Compound & Symmetry & System & Theory & Remark & Result & expt. \\
\hline
In$_4$GaAs$_2$Bi$_3$ & R3m & - & HISS & - & calculated band gap 0.00 eV & - \\
ordered In$_{0.25}$Al$_{0.75}$Sb & I$\bar{4}$2m & - & PET-OMat-S (machine-learned potential) & - & average volume per atom 31.7 Å^3/atom & - \\
MgZn$_4$SeTe$_4$ & Imm2 & in the unit cell of CdZn$_4$SeTe$_4$ & DD-r2SCANH+SOC & - & calculated minimum direct band gap 2.394 eV & - \\
wolframite-type nickel(II) molybdate & - & -2% (010) biaxial strain & r2SCAN+rVV10 & not the ground state & calculated band gap 1.48 eV & unstrained NiMoO4 (P2/c): band gap 1.7 eV (polycrystal, 295 K, optical reflectance edge) \\